crystal & symmetry & case & experimental value & method & remark & result \\
\hline
NiAl & P213 & - & - & LDA & - & electronic DOS in a window of about ±0.2 eV centered on the Fermi energy 0.337 states/eV per atom \\
In3Ga2As5 & Imm2 & - & - & r²SCAN & - & formation energy per atom -0.40 eV atom⁻¹ \\
Rh3Ti2Y & P4/mmm & - & - & r²SCAN & - & formation energy per atom -0.83 eV atom⁻¹ \\
Pb4AgNi & P4/mmm & - & - & PBEsol+DMFT & - & largest screened d-shell local moment in the paramagnetic phase 0.074 μB; instantaneous d-shell moment (maximum over sites) 0.968 μB; quasiparticle mass enhancement factor m*/m_b 1.126 \\
Bi3In8P5 & I-4m2 & - & - & r²SCAN & - & volume per atom 30.1 Å3/atom \\
ordered W0.4Mo0.6C & P-6m2 & - & - & r2SCAN+rVV10 & - & formation energy per atom -0.23 eV atom⁻¹ \\
tetragonal HgCu2I4 & - & - & volume 32.45 Å³/atom (diffraction) & SevenNet-l3i5 (machine-learned potential) & - & volume per atom 34.5 Å3/atom \\
wurtzite BeSe & - & +3% shear strain between [1-100] and [11-20] & - & GGA-PBEsol & - & lowest ω_opt(Γ) (< 0 if imaginary) 93.46 cm^-1; directionally averaged lattice thermal conductivity κ_L at 300 K 86.57 W/m·K; lattice contribution to the thermal conductivity normal to the c axis at 300 K 87.68 W/m·K; κ_ph ∥ c at 300 K 84.34 W/m·K; isotopically pure lattice thermal conductivity κ_pure at 300 K, averaged over x, y and z 193.9 W/m·K \\
Sc2Sr2O5 & C2/m & at 5 GPa & - & GGA-PBEsol & - & volume per atom 13.3 Å3/atom \\
GaTaY & P4/nmm & on the lattice of ScTaGa & - & LDA & - & electronic DOS in a window of about ±0.2 eV centered on the Fermi energy 0.890 states/eV per atom \\
ZnCaSrTe3 & Cmcm & - & - & r2SCAN+D3(BJ) & - & ε_∞ (isotropic average) 6.552; direction-averaged n(0) 2.560 \\
RhAgRb2H6 & P-3m1 & -1.5% biaxial strain in the (0001) plane & - & mBEEF & - & calculated band gap E_g 2.95 eV \\
BiCs2OF5 & I4mm & - & - & r²SCAN & without LO-TO splitting & top zone-centre optical mode 685 cm^-1 \\
In6Bi2SbTe2Se & Cm & - & - & GGA-PBEsol & - & formation energy per atom -0.16 eV atom⁻¹ \\
Co2NbTaGe2 & P-4m2 & - & - & PET-OMat-S (machine-learned potential) & - & highest Gamma-point phonon wavenumber of the calculated cell 290.0 cm^-1 \\
PbAl & P4/mmm & - & - & GGA-PBEsol & - & bulk elastic modulus 53 GPa \\
SnC2N2O2 & P-1 & - & - & rVV10 & without LO-TO splitting & top zone-centre optical mode 2202 cm^-1 \\
YNa2Ba & P4/mmm & - & - & r²SCAN & - & electronic DOS in a window of about ±0.2 eV centered on the Fermi energy 1.447 states/eV per atom; isotropically averaged Drude plasma energy 3.002 eV; free-carrier plasma energy in the ab plane 3.276 eV; ħω_p,c 2.360 eV; (ρλ)_avg over directions 18.67 10⁻¹⁶ Ω m²; resistivity–mean free path product in the basal plane 15.56 10⁻¹⁶ Ω m² \\
MgTi3C & Pm-3m & - & - & r2SCAN+SOC & - & electronic DOS in a window of about ±0.2 eV centered on the Fermi energy 0.558 states/eV per atom \\
Ga2NiRhLa & I-4m2 & - & - & GGA-PBEsol & - & electronic DOS in a window of about ±0.2 eV centered on the Fermi energy 0.666 states/eV per atom; Voigt–Reuss–Hill shear modulus 41.58 GPa; polycrystalline Young's modulus (Hill) 110.8 GPa; single-crystal elastic constant C11 150.3 GPa; single-crystal elastic constant C12 95.65 GPa; single-crystal elastic constant C13 89.63 GPa \\
Sc2O2S & Immm & - & Sc2O2S (hexagonal, P63/mmc): formation enthalpy -1828 kJ/mol, or -3.789 eV/atom (298 K) & r²SCAN & - & formation energy per atom -3.35 eV atom⁻¹ \\
AlRu3Ti2 & P4/mmm & +1.2% biaxial strain in the (001) plane & - & LDA & doubtful & electronic DOS in a window of about ±0.2 eV centered on the Fermi energy 0.461 states/eV per atom \\
GaAl2BN4 & I-42m & at 6 GPa & - & HSE & - & calculated band gap E_g 4.39 eV \\
CrMg2SO8 & Amm2 & - & - & AM05 & doubtful & m_h* (harmonic average over directions) 1.935 m_0 \\
Ba4O3 & P-43m & +2.4% biaxial strain in the (111) plane & - & HSE & - & lowest ω_opt(Γ) (< 0 if imaginary) 78.13 cm^-1 \\
TiWSe3Te & P3m1 & - & - & r2SCAN+D3(BJ) & - & electronic DOS in a window of about ±0.4 eV centered on the Fermi energy 0.353 states/eV per atom \\
Cu3Mo & P63/mmc & - & - & r2SCAN+rVV10 & - & formation energy per atom 0.36 eV atom⁻¹ \\
ZrMg6S8 & Fm-3m & - & - & GGA-PBEsol & without LO-TO splitting & top zone-centre optical mode 357 cm^-1 \\
Zn2BeS2Se & P3m1 & - & - & GGA-PBEsol & - & m_h* (harmonic average over directions) 0.352 m_0; Voigt–Reuss–Hill shear modulus 36.41 GPa; polycrystalline Young's modulus (Hill) 94.50 GPa; single-crystal elastic constant C11 128.6 GPa; single-crystal elastic constant C12 51.60 GPa \\
AgRh3 & Cmmm & - & - & r²SCAN & - & electrical resistivity at 300 K 17.1 micro-ohm cm \\
Mg3ZnO4 & Imm2 & - & - & HSE & - & calculated band gap E_g 4.19 eV \\
Bi3InAlGa3Sb2 & P1 & - & - & r²SCAN & - & average distance from In to its 4 nearest neighbors 2.882 Å \\